| crystal | space group | method | bulk modulus [GPa] | experimental value |
|---|---|---|---|---|
| V3NiB5 | Cmcm | r2SCAN | 283 | - |
| V3SiN | Cmcm | r2SCAN | 237 | - |
| orthorhombic Ga3GeSbAs2 | Pmn21, orthorhombic | r2SCAN+rVV10 | 68 | - |
| Lu6C2O2N | C2/m | r2SCAN | 136 | - |
| hexagonal scandium monoselenide | P63/mmc, hexagonal | PBEsol | 91 | - |
| tetragonal TiPdPb | P-4, tetragonal | r2SCAN | 117 | - |
| delafossite CuFeO2 | R-3m | r2SCAN+U+rVV10 | 163 | bulk modulus = 156 GPa (3-layer polytype, powder, high-pressure XRD to 10 GPa) |
| tetragonal CuBe4 | I-4, tetragonal | r2SCAN | 137 | - |